Calculated properties

According to PET-OMAD-S (machine-learned potential), Cd3Sn2SeTe4 [#107] has a lowest q = 0 optical phonon frequency ν_opt (minus sign if imaginary) of -44.35 cm-1.
At the GW (G0W0@r2SCAN) level, PdHgF6 (palladium mercury fluoride) [#148] (on the lattice of NiHgF6) shows a theoretical energy gap of 4.22 eV.
According to PBEsol, LaLu3O6 [Pmn21] (+2% biaxial strain in the (100) plane) has a strain-induced change in total energy of 8.615 meV per atom and a direction-averaged in-plane stress σip (positive for tension) of 5.338 GPa.
At the r²SCAN level, Ca2SiO4 [P21/m] shows a lowest q = 0 optical phonon frequency ν_opt (minus sign if imaginary) of -73.35 cm-1, an average high-frequency dielectric constant of 2.972 and an isotropically averaged refractive index n(λ → ∞) of 1.724. As measured, Ca2SiO4 (β (larnite), P21/c) has a refractive index of 1.715 (at 589 nm).
According to HSE06, LaScCu2O2Te2 [P4mm] (remark: doubtful: the cell is unstable against strain in DFT) has an elastic stiffness constant C11 of 152.3 GPa, an elastic stiffness constant C12 of 44.70 GPa, an elastic stiffness constant C13 of 49.94 GPa, an elastic stiffness constant C33 of 104.4 GPa and an elastic stiffness constant C44 of -46.40 GPa.
According to MS-PBEl, Ir3Si [I4/mcm] (remark: doubtful: it includes the strain energy of another functional's geometry) has a formation energy from the elements of -0.36 eV per atom. When Ir3Si (I4/mcm) is measured, the formation enthalpy is -36.7 kcal/mol (298 K).
According to PET-OMat-S (machine-learned potential), intermetallic ScHfZnSn [#99] (remark: without LO-TO splitting) has a top zone-centre optical mode of 187 cm-1.
According to PBEsol, AuCNS [#160] has a volume per atom of 20.6 A^3/atom.
According to optB88-vdW, Hf2ZrN (hafnium zirconium nitride) [#65] has a D(E) averaged from about 0.2 eV below to about 0.2 eV above EF of 0.460 states/eV per atom and a ⟨vF⟩ of 3.842 10⁵ m/s.
At the LAK level, intermetallic LaNiGa3 [#107] shows a volume per atom of 19.6 A^3/atom.
According to r²SCAN, Sr3CaAg6In2 [Pm] has a formation energy from the elements of -0.34 eV per atom.
According to rVV10, ordered ScSi0.5Ge0.5Se3 [#146] (-4.5% biaxial strain in the (0001) plane) (remark: without LO-TO splitting) has a top zone-centre optical mode of 438 cm-1.
At the PBEsol level, Cu5Ge (copper germanide) [#12] shows a ΘD (elastic) of 335.6 K.
According to r²SCAN, intermetallic YScSn2 [#38] has a volume per atom of 25.7 A^3/atom.
According to PBEsol, intermetallic Y2ScZn3 [#123] (remark: without LO-TO splitting) has a top zone-centre optical mode of 194 cm-1.
At the CHGNet 0.3.0 (machine-learned potential) level, KSmSe2 (potassium samarium selenide) [#166] shows a volume per atom of 31.0 A^3/atom.
According to PET-OMat-S (machine-learned potential), InVO4 [Pnc2] has a volume per atom of 11.9 A^3/atom. In experiments on InVO4 (Cmcm), the volume is 13.53 Å³/atom (diffraction).
At the PBEsol level, intermetallic Mo2Ru3Ni [#187] (+4.5% shear strain between [11-20] and [1-100]) (remark: without LO-TO splitting) shows a top zone-centre optical mode of 251 cm-1.
At the PBE0 level, Rh2O3(II)-type In2O3 (+1.5% biaxial strain in the (001) plane) shows a theoretical direct band gap of 3.104 eV. In the lab, unstrained In2O3 (cubic, Ia-3) shows a band gap of 2.8 eV.
At the r²SCAN level, ordered AlP0.5Sb0.5 [#160] (at 1 GPa) shows a lowest q = 0 optical phonon frequency ν_opt (minus sign if imaginary) of 78.55 cm-1, an average κL at room temperature of 40.45 W/(m K), a κL perpendicular to c at room temperature of 44.67 W/(m K), a lattice thermal conductivity parallel to c (300 K) of 31.99 W/(m K) and an average lattice thermal conductivity of the isotopically pure crystal at room temperature of 41.52 W/(m K).
At the rev-vdW-DF2 level, RbScO2 [P63/mmc] (remark: without LO-TO splitting) shows a top zone-centre optical mode of 581 cm-1.
According to r²SCAN, TaNb2SiC4 [P3m1] (at 4.5 GPa) has a D(E) averaged from about 0.2 eV below to about 0.2 eV above EF of 0.396 states/eV per atom.
According to r²SCAN, CdAl4As4Se [R3m] (on the lattice of CdAl4As4S) has an average distance from each atom to its closest neighbor of 2.443 angstrom and an avg. NN distance at the Se site (4 neighbors) of 2.563 angstrom.
According to r²SCAN, Pd3Mg [I4/mmm] (remark: without LO-TO splitting) has a top zone-centre optical mode of 254 cm-1.